First-principles data

## HfSc3N4 (Pm-3m, No. 221)
PBEsol results
bulk modulus B0: 238 GPa

## zinc-blende gallium antimonide (F-43m, No. 216), at 4 gigapascals
PBEsol results
bulk modulus B0: 70 GPa
expt.: GaSb (F-43m) at ambient pressure: bulk modulus = 56.14 GPa (298 K, isothermal)

## rock-salt lithium bromide
LDA results
bulk modulus B0: 34 GPa
expt.: bulk modulus = 24.27 GPa (NaCl structure, Murnaghan fit to 45 kbar, piston displacement compression)

## niccolite (nickel arsenide)
PET-OMAD-S (machine-learned potential) results
bulk modulus B0: 143 GPa

## KNaF2 (P4/mmm, No. 123)
PBEsol results
bulk modulus B0: 39 GPa

## Pb4SeS3 (Pm-3m, No. 221)
PBEsol results
bulk modulus B0: 58 GPa

## rock-salt lithium chloride, at 5 gigapascals
PBE results
bulk modulus B0: 52 GPa
expt.: LiCl (rocksalt, Fm-3m) at ambient pressure: bulk modulus = 29.8 GPa (293 K)

## Au4BiPb (F-43m, No. 216)
PBEsol results
bulk modulus B0: 114 GPa

## tetragonal magnesium hydride, +0.5% [110] uniaxial strain
PBEsol results
bulk modulus B0: 51 GPa
expt.: unstrained MgH2 (TiO2 type, P42/mnm): bulk modulus = 45 GPa

## calcite-type ScBO3 (R-3c)
PET-OMAD-S (machine-learned potential) results
bulk modulus B0: 167 GPa
expt.: bulk modulus = 166 GPa (synchrotron powder XRD in a diamond anvil cell at room temperature)

## TaHfC2 (P4/mmm)
LDA results
bulk modulus B0: 314 GPa

## HfMoC (P3m1, No. 156)
PET-OMat-S (machine-learned potential) results
bulk modulus B0: 198 GPa

## cubic lithium sulfide, at 5 gigapascals
PBEsol results
bulk modulus B0: 61 GPa
expt.: Li2S (Fm-3m) at ambient pressure: bulk modulus = 52 GPa

## α-titanium (P63/mmc, No. 194)
PBEsol results
bulk modulus B0: 119 GPa
expt.: bulk modulus = 104 GPa (293 K)

## MgCdTe2 (P-4m2, No. 115)
PBEsol results
bulk modulus B0: 39 GPa

## Li2AgSn (F-43m, No. 216)
PBEsol results
bulk modulus B0: 54 GPa

## rock-salt magnesium oxide, at 3 gigapascals
PBEsol results
bulk modulus B0: 170 GPa
expt.: MgO (Fm-3m) at ambient pressure: bulk modulus = 163 GPa (300 K, adiabatic)

## InAlN2 (R-3m, No. 166), with the lattice vectors of ScAlN2
LDA results
bulk modulus B0: 303 GPa

## NbWMoNi (F-43m, No. 216)
MACE-MPA-0 (machine-learned potential) results
bulk modulus B0: 233 GPa

## antifluorite magnesium germanide (Fm-3m, No. 225)
PBEsol results
bulk modulus B0: 53 GPa
expt.: bulk modulus = 54.6 GPa (single crystal, from measured single-crystal elastic constants)

## In3PAsSb (Imm2, No. 44)
PET-OMAD-S (machine-learned potential) results
bulk modulus B0: 52 GPa

## HfZr2N3 (I4/mmm, No. 139)
PET-OMat-S (machine-learned potential) results
bulk modulus B0: 240 GPa

## Cs2RbCl3 (P-3m1)
PET-OMAD-S (machine-learned potential) results
bulk modulus B0: 18 GPa

## α-germanium telluride (R3m, No. 160), (0001) biaxial strain, ε = +0.8%
PBEsol results
bulk modulus B0: 43 GPa
expt.: unstrained GeTe (R3m): bulk modulus = 36.7 GPa (resonant ultrasound spectroscopy at room temperature)

## IrO2 (P42/mnm), at 3 GPa
PBEsol results
bulk modulus B0: 315 GPa

## HgZn2SeTe2 (I-4m2)
Stillinger-Weber (force field) results
bulk modulus B0: 56 GPa

## RuCuAl2 (P4/mmm)
r²SCAN results
bulk modulus B0: 173 GPa

## TiMoN (R3m, No. 160)
r²SCAN results
bulk modulus B0: 246 GPa

## WIr2Ag (P4/mmm, No. 123)
r²SCAN results
bulk modulus B0: 231 GPa

## Mg3CdAg4 (Im-3m)
PBEsol results
bulk modulus B0: 79 GPa

## Pt2Al3 (P-3m1)
PBEsol results
bulk modulus B0: 167 GPa

## Be2ZnCu3 (P-3m1, No. 164)
PBEsol results
bulk modulus B0: 148 GPa